[hybrid DFT (HSE06)] Hf₂MnRh in P4/mmm, no. 123, -1.6% uniaxial strain along [110]: calculated band gap = 0.00 eV
[DFT (PBEsol)] YRu2B2 in I4/mmm: calculated band gap = 0.00 eV
[Stillinger-Weber (force field)] Cd₃Zn₃S₄Te₂ in P3m1, no. 156: cell volume per atom = 25.1 Å3/atom
[DFT (PBEsol)] SiGe in R3̄m, no. 166, +0.75% biaxial strain in the (0001) plane: calculated band gap = 0.37 eV; vs measured: Si0.5Ge0.5 (alloy, amorphous): optical gap = 1.43 eV (film, hydrogenated a-Si,Ge:H, about 50 at.% Ge, magnetron sputtered, Tauc plot)
[DFT (PBEsol)] NaCuC₂ in P4/mmm, no. 123, +0.5% uniaxial strain along [100] (remark: without LO-TO splitting): ω_max(Γ) = 1966 cm⁻¹
[MACE-MPA-0+D3(BJ) (machine-learned potential)] K₂LiSb in F4̄3m, no. 216: lowest optical-branch frequency at the BZ center (negative for an imaginary mode) = 111.4 cm⁻¹
[r²SCAN+D3(BJ)] Si₄GeC₃ in P4̄3m, no. 215, +1.6% biaxial strain in the (001) plane, other dimensions held: calculated band gap = 0.00 eV
[DFT-LDA] Mg₂LaAs₂ in P3̄m1, no. 164: formation energy per atom = -0.97 eV per atom
[PET-MAD-S 1.6 (machine-learned potential)] Ni₂PdS₄ in Cmmm, no. 65, at 6 GPa: lowest optical-branch frequency at the BZ center (negative for an imaginary mode) = 103.8 cm⁻¹
[rVV10] GaAlN₂ in P4/nmm, no. 129, at 4 GPa: cell volume per atom = 9.1 Å3/atom
[DFT-LDA] CdIn₂S₄ (cadmium thioindate) in P4̄2m, no. 111: cell volume per atom = 24.0 Å3/atom; vs measured: CdIn2S4 (Fd-3m): volume = 22.48 Å³/atom (diffraction)
[PET-MAD-S 1.6 (machine-learned potential)] NaGaAs in C2/m: cell volume per atom = 23.1 Å3/atom
[DFT (PBEsol)] SrCaOTe in P6₃mc, no. 186: formation energy per atom = -2.05 eV per atom
[hybrid DFT (HSE06)] Au₃Ag in Pmm2, no. 25, at 3 GPa: calculated band gap = 0.00 eV
[PET-OMAD-S (machine-learned potential)] SnGeSi₄ in P3m1, no. 156: K_0 = 72 GPa
[DFT (r2SCAN)] Co₃Si₂ in R3̄m, no. 166 (remark: without LO-TO splitting): ω_max(Γ) = 486 cm⁻¹